Computed values

Q: What does MACE-MPA-0 (machine-learned potential) give for monoclinic ordered Hf0.25Ti0.75O2 (#8) ((001) biaxial strain, ε = +2.4%)?
A: The volume is 13.3 Å³/atom.

Task: estimate the rev-vdW-DF2 result for tetragonal ordered Ge2.5Sn0.5N4 (#82).
Answer: E_f 0.03 eV per atom

Q: What does EAM (force field) give for rhombohedral CoPd (#166) ((10-10) biaxial strain, ε = +0.75%)?
A: The volume is 13.3 Å³/atom.

Task: estimate the optB88-vdW result for 3R-MoSSe (R3m) (-1% biaxial strain in the (0001) plane).
Answer: calculated E_gap 0.88 eV
Experiment gives MoSSe (P3m1) a band gap of 1.96 eV (film, 1 layer, 13 K, scanning tunnelling spectroscopy).

Q: What does GW (G0W0 from PBE) give for zinc-blende CdTe (F-43m)?
A: The calculated minimum direct energy gap is 1.429 eV.
As measured, it has a band gap of 1.5 eV (zinc blende).

Q: What does DFT (r2SCAN) give for rocksalt magnesium monoxide?
A: The B_0 is 167 GPa.
In the lab, it shows a bulk modulus of 164 GPa.

Q: What does DFT-PBEsol give for Cs2LiGaH4F2 (C2/m) (-1% uniaxial strain along [001])?
A: The ΔE vs. the undeformed cell is 0.311 meV per atom and the σ_uniaxial (tensile > 0) is -0.616 GPa.

Task: estimate the r²SCAN+rVV10 result for orthorhombic TaWMo2Si8 (#35).
Answer: average DOS within approximately ±0.4 eV of the Fermi level 0.223 states/eV per atom

Task: estimate the PET-OMat-S (machine-learned potential) result for trigonal BaTlSiH (#156) (remark: without LO-TO splitting).
Answer: highest optical phonon frequency at Γ 732 1/cm

Q: What does DFT (r2SCAN) give for rocksalt copper monoxide (at a pressure of 4 GPa)?
A: The N(E_F) is 0.702 states/eV per atom and the avg. Fermi velocity v_F is 4.794 10⁵ m/s.

Task: estimate the DFT (LDA) result for γ-calcium orthosilicate (+2% equibiaxial strain in (100), other strain components zero).
Answer: calculated E_gap 3.93 eV

Task: estimate the DFT (LDA) result for monoclinic W3GeSi5 (#8) (+1.5% strain applied along the [010] axis).
Answer: ΔE vs. the undeformed cell 4.271 meV per atom and σ_uniaxial (tensile > 0) 6.708 GPa

Q: What does DFT-PBEsol give for monoclinic Al2TaCo3 (#8)?
A: The E_f is -0.24 eV per atom.

Task: estimate the PET-OMAD-S (machine-learned potential) result for trigonal NbSiC2 (#156).
Answer: E_f 0.04 eV per atom

Q: What does DFT (r2SCAN) give for spinel manganese thiochromite (#227) (remark: not the ground state)?
A: The ρ_calc is 3.676 g cm⁻³, the average nearest-neighbor distance is 2.397 Å, the unit-cell parameter a is 10.12 Å and the mean distance between the manganese site and the 4 closest atoms is 2.386 Å.
In the lab, it shows a = 10.06 Å (spinel).

Q: What does HSE06@PBE give for orthorhombic silicon(IV) selenide (#72) ((001) biaxial strain, ε = +0.75%)?
A: The calculated minimum direct energy gap is 2.887 eV.

Task: estimate the PET-MAD-S 1.6+D3(BJ) (machine-learned potential) result for trigonal TiSnS4 (#164).
Answer: lowest optical phonon frequency at Γ (imaginary shown as negative) 32.56 1/cm

Q: What does GFN1-xTB (tight binding) give for trigonal ordered MoS0.5Se1.5 (#164) ((0001) biaxial strain, ε = -1.5%) (remark: doubtful: it relaxed to a cell whose proportions differ from the given one's by over 8%)?
A: The direction-averaged hole mass m_h (harmonic mean) is 1.096 m_0, the ΔE vs. the undeformed cell is 4.544 meV per atom and the average in-plane stress (tensile positive) is -2.537 GPa.

Q: What does DFT-PBEsol give for Cs2Sn2Cl3Br3 (Pmm2) (+2.4% biaxial strain in the (001) plane, other dimensions held)?
A: The calculated minimum direct energy gap is 0.739 eV.
In experiments on unstrained CsSnCl1.5Br1.5 (alloy, Pm-3m), the band gap is 2.26 eV (diffuse reflectance).

Task: estimate the DFT (r2SCAN) result for Si4GeSn3 (Cm) (-4.5% biaxial strain in the (001) plane, other dimensions held).
Answer: average nearest-neighbor distance 2.417 Å, minimum first-shell distance around Sn 2.495 Å and longest Sn bond length in the first coordination shell 2.661 Å

Q: What does DFT (r2SCAN) give for tetragonal Tl3GeF7 (#127) ((001) biaxial strain, ε = -1.6%)?
A: The relative change in the (001) interplanar spacing is 1.733 %.

Q: What does DFT-PBE give for tetragonal Mn2FeCo (#99) ((110) biaxial strain, ε = +0.75%)?
A: The relative change in the (110) interplanar spacing is -0.489 %.

Q: What does PET-MAD-S 1.6 (machine-learned potential) give for Ge5Si3 (P3m1) (+0.5% biaxial strain in the (0001) plane)?
A: The ΔE vs. the undeformed cell is 0.563 meV per atom and the average in-plane stress (tensile positive) is 0.838 GPa.

Task: estimate the DFT-PBEsol result for a sheet of vanadium(IV) telluride (VTe2).
Answer: average DOS within approximately ±0.2 eV of the Fermi level 0.633 states/eV per atom, electron spin polarization in an energy window around E_F -18.91 % and largest on-site spin moment 0.668 μB